Zr$_{2}$IBr$_{3}$ in No. 6; r²SCAN+rVV10; E$_{form}$ -1.36 eV/atom
SbSeI (antimony selenide iodide) in No. 62; rev-vdW-DF2; E$_{form}$ -0.32 eV/atom; vs experiment: formation enthalpy = -77.31 kJ/mol (powder, 298 K, electromotive force)